Calculated properties

compound  space group  case  theory  result  experiment
AsInO4  I41/a, no. 88  -  HSE  lowest Γ-point phonon frequency excluding acoustic modes (imaginary reported as negative) 110.6 cm⁻¹  -
zinc-blende AlAs  -  -1% biaxial strain parallel to (111)  r2SCAN+D4  lowest Γ-point phonon frequency excluding acoustic modes (imaginary reported as negative) 365.9 cm⁻¹; ε_∞ (isotropic average) 8.125; static refractive index n(0) averaged over directions 2.850; optical birefringence (extraordinary minus ordinary) 0.020  unstrained AlAs (F-43m): electronic permittivity = 8.16, refractive index = 2.97 (at 900 nm)
Be3Te5Zn2  I-4m2, no. 119  -  r²SCAN  lowest Γ-point phonon frequency excluding acoustic modes (imaginary reported as negative) 49.63 cm⁻¹  -
Ba2Au2Sn  Immm  +3% biaxial strain in the (100) plane, other dimensions held  HSE  lowest Γ-point phonon frequency excluding acoustic modes (imaginary reported as negative) 46.17 cm⁻¹  -
Pt5W  P-62m, no. 189  uniaxial [1-100] strain of +3%, laterally clamped  GGA-PBEsol  lowest Γ-point phonon frequency excluding acoustic modes (imaginary reported as negative) 68.82 cm⁻¹  -
TaCo2Al  Fm-3m  -1.5% uniaxial strain along [110]  r²SCAN  lowest Γ-point phonon frequency excluding acoustic modes (imaginary reported as negative) 202.6 cm⁻¹  -
Hf3Se5Te3Ti  P3m1, no. 156  at 2 GPa  r2SCAN+rVV10  lowest Γ-point phonon frequency excluding acoustic modes (imaginary reported as negative) 18.81 cm⁻¹  -
HfMg2Zn2Zr7  I4mm, no. 107  +1% uniaxial deformation along [001]  MACE-MPA-0 (machine-learned potential)  lowest Γ-point phonon frequency excluding acoustic modes (imaginary reported as negative) 66.21 cm⁻¹  -
F4SbTl  C2, no. 5  -  MACE-MPA-0 (machine-learned potential)  lowest Γ-point phonon frequency excluding acoustic modes (imaginary reported as negative) 31.11 cm⁻¹  -
L12 Pd3Pt  -  -  PET-OMat-S (machine-learned potential)  lowest Γ-point phonon frequency excluding acoustic modes (imaginary reported as negative) 127.4 cm⁻¹  -
AlBaHfIr  F-43m, no. 216  -  vdW-DF3-opt1  lowest Γ-point phonon frequency excluding acoustic modes (imaginary reported as negative) 87.99 cm⁻¹  -
BaCu2NSi2  I4/mmm, no. 139  -  MACE-MPA-0 (machine-learned potential)  lowest Γ-point phonon frequency excluding acoustic modes (imaginary reported as negative) 85.81 cm⁻¹  -
HfTiMoCo  P4mm  on the lattice of HfTiMoPt  GGA-PBEsol  lowest Γ-point phonon frequency excluding acoustic modes (imaginary reported as negative) 91.17 cm⁻¹  -
Ag2As3CuSr3  R32, no. 155  -2% biaxial strain parallel to (10-10)  r²SCAN  lowest Γ-point phonon frequency excluding acoustic modes (imaginary reported as negative) 69.90 cm⁻¹  -
BrIIn2S2  Cm, no. 8  -  r2SCAN+D3(BJ)  lowest Γ-point phonon frequency excluding acoustic modes (imaginary reported as negative) 29.49 cm⁻¹  -
Cd2MgS4Zn  R3m, no. 160  -  GGA-PBEsol  lowest Γ-point phonon frequency excluding acoustic modes (imaginary reported as negative) 35.42 cm⁻¹; ε_∞ (isotropic average) 5.657; static refractive index n(0) averaged over directions 2.378  -
O12Pb3Sr4Zr  P-1, no. 2  -1.6% biaxial strain parallel to (010)  r²SCAN  lowest Γ-point phonon frequency excluding acoustic modes (imaginary reported as negative) 77.56 cm⁻¹; ε_∞ (isotropic average) 4.989; static refractive index n(0) averaged over directions 2.233  -
Na2CuAs  Cmcm  +2% uniaxial strain along [001]  r²SCAN  lowest Γ-point phonon frequency excluding acoustic modes (imaginary reported as negative) 91.38 cm⁻¹  -
In2LaNiSi  Imm2, no. 44  -  GGA-PBEsol  lowest Γ-point phonon frequency excluding acoustic modes (imaginary reported as negative) 20.80 cm⁻¹  -
PbSi2Sn3  Imm2, no. 44  -  r²SCAN  lowest Γ-point phonon frequency excluding acoustic modes (imaginary reported as negative) 34.49 cm⁻¹  -
AlNaSe2  C2, no. 5  -2.4% uniaxial deformation along [010]  GGA-PBEsol  lowest Γ-point phonon frequency excluding acoustic modes (imaginary reported as negative) 51.96 cm⁻¹; ε_∞ (isotropic average) 3.062; static refractive index n(0) averaged over directions 1.750  -
Ga5N4As  Imm2  on the lattice of Al5N4As  GGA-PBEsol  lowest Γ-point phonon frequency excluding acoustic modes (imaginary reported as negative) 76.29 cm⁻¹  -
Na2NiO4Zn  P2/m, no. 10  -2.4% uniaxial deformation along [100]  GGA-PBEsol  lowest Γ-point phonon frequency excluding acoustic modes (imaginary reported as negative) 149.5 cm⁻¹  -
SeTe2Zr3  R32, no. 155  -  vdW-DF3-opt2  lowest Γ-point phonon frequency excluding acoustic modes (imaginary reported as negative) 108.3 cm⁻¹  -